DFT results

Compound; Symmetry; System; Method; Remark; Result; measured
TaMoO4; -; sheet, -0.75% biaxial strain in its plane; LDA+U; -; mean density of states in a window of roughly ±0.2 eV centred on E_F 0.305 states/eV per atom; -
RuIr2Co intermetallic; C2/m; -; PBE; -; total magnetic moment per atom 0.35 μB per atom; -
1T-HfS2; P-3m1; -3% biaxial strain in the (0001) plane; PET-MAD-S 1.6+D3(BJ) (machine-learned potential); -; softest optical mode frequency at q = 0 (negative if unstable) 170.6 cm⁻¹; -
CaSn intermetallic; Cmcm; -1% strain applied along the [001] axis; PET-OMat-S (machine-learned potential); -; "strain energy per atom 0.561 meV/atom; uniaxial normal stress (compression negative) -0.565 GPa"; -
Ca1 O6 Sn1 Sr1 Ti1; Pmmm; at 2.5 GPa; r2SCAN; -; average volume per atom 12.3 Å³/atom; -
niobium titanium oxide NbTi3O8; Pmm2; +2.25% shear, axes [010] and [100]; PBEsol; doubtful; mean density of states in a window of roughly ±0.4 eV centred on E_F 0.320 states/eV per atom; -
InGaSb2; P3m1; -; PBE; -; formation energy -0.11 eV atom⁻¹; -
RuRh intermetallic; C2; (010) biaxial strain, ε_∥ = +1%, ε_⊥ = 0; PET-OMAD-S (machine-learned potential); -; "strain energy per atom 6.069 meV/atom; mean in-plane normal stress in the tension-positive convention 7.071 GPa"; -
monoclinic InGaO3; -; at 2.5 GPa; PBE; -; "distance from O to its farthest first-shell neighbor 1.887 angstrom; volumetric change -1.848 %"; -
calcium zinc oxide CaZnO2; Cmmm; -; r2SCAN; -; harmonic mean of the directional hole effective masses 3.518 m_0; -
C1 Hf2 Mo2 N1; Cmmm; -; MACE-MPA-0 (machine-learned potential); -; average volume per atom 14.2 Å³/atom; -
Pb2F2ClBr; P4mm; -3% uniaxial strain along [100]; PBE; -; average electron effective mass 0.47 m_0; -
PbSiO3; Pm-3m; -; SevenNet-l3i5 (machine-learned potential); -; formation energy -1.75 eV atom⁻¹; PbSiO3 (alamosite, P2/c): formation enthalpy = -273.83 kcal/mol
LiIn intermetallic; Pm-3m; -; PBEsol+SOC; -; formation energy -0.31 eV atom⁻¹; -
Fe2 O9 Se3; P6_3/m; +3% [0001] uniaxial strain, lateral dimensions fixed; mBJ; not the ground state; max. atomic spin moment m_s 4.160 μ_B; -
Ni2Ti2N3F3; R3; -; PBE; -; average volume per atom 11.5 Å³/atom; -
MgIn2SiO6; P-6m2; on the lattice of CdIn2SiO6; PBEsol; doubtful; mean density of states in a window of roughly ±0.2 eV centred on E_F 0.029 states/eV per atom; -
Br1 Cl5 Na6; Cmmm; -; rev-vdW-DF2; -; average volume per atom 23.2 Å³/atom; -
FeB-type MnB; -; +2% strain applied along the [100] axis; PBE; -; "mean density of states in a window of roughly ±0.2 eV centred on E_F 0.497 states/eV per atom; spin polarisation near the Fermi level 29.15 %; max. atomic spin moment m_s 1.969 μ_B; strain energy per atom 3.020 meV/atom; uniaxial normal stress (compression negative) 5.901 GPa"; -
titanium tantalum carbide TiTaC2; R-3m; (0001) in-plane biaxial strain of +1%; RPBE; -; "mean density of states in a window of roughly ±0.2 eV centred on E_F 0.296 states/eV per atom; average Fermi velocity 6.693 10⁵ m/s"; -
magnesium copper zinc oxide MgCuZn2O4; P-42m; -; SevenNet-0 (machine-learned potential); without LO-TO splitting; highest phonon wavenumber at q = 0 (without LO–TO splitting) 488 cm⁻¹; -
vanadium tin titanium selenide VSnTiSe6; P3m1; -; rev-vdW-DF2; -; average volume per atom 22.6 Å³/atom; -
GaAl3O6; R3; -; PBE0@PBE; -; theoretical band-gap energy 7.40 eV; GaAl3O6 (alloy, R-3c): band gap = 7.88 eV (film, XPS energy-loss onset)
Ge1 Si3; P-4m2; (100) in-plane biaxial strain of +1.5%; PBEsol; without LO-TO splitting; highest phonon wavenumber at q = 0 (without LO–TO splitting) 478 cm⁻¹; Si0.75Ge0.25 (diamond-type random alloy, Fd-3m): highest zone-centre phonon = 502 cm⁻¹ (film, 300 K, Raman scattering)
AgGaTeSe; Pm; -; LDA; -; formation energy -0.17 eV atom⁻¹; -
wurtzite LiCl; -; at 1 GPa; WC; -; theoretical minimum direct band gap 5.899 eV; LiCl (Fm-3m) at ambient pressure: band gap = 9.33 eV
Li2HfN2; P-3m1; -; PBE; -; average volume per atom 10.0 Å³/atom; -
Al1 B2 N4 Sc1; Pm; -; PBEsol; -; average volume per atom 8.5 Å³/atom; -
Br1 F1 N2 Ti2; Pmm2; -; LDA (VWN); -; theoretical band-gap energy 0.52 eV; -
Al1 I1 Mg1 Se2; P2/m; -; PET-OMat-S+D3(BJ) (machine-learned potential); -; formation energy -0.76 eV atom⁻¹; -
vacancy-ordered double perovskite K2SnBr6; Fm-3m; -; PET-OMat-S+D3(BJ) (machine-learned potential); -; bulk elastic modulus 15 GPa; K2SnBr6 (phase not stated): bulk modulus = 12.5 GPa
C1 Ge3; P3m1; (10-10) in-plane biaxial strain of +2.4%; PBEsol; -; "c lattice constant 12.36 angstrom; density 5.455 g cm⁻³; mean distance to the closest neighbouring atom 2.155 angstrom; minimum distance from C to its nearest neighbors 2.007 angstrom; distance from C to its farthest first-shell neighbor 2.195 angstrom; out-of-plane strain normal to (10-10) -1.681 %"; -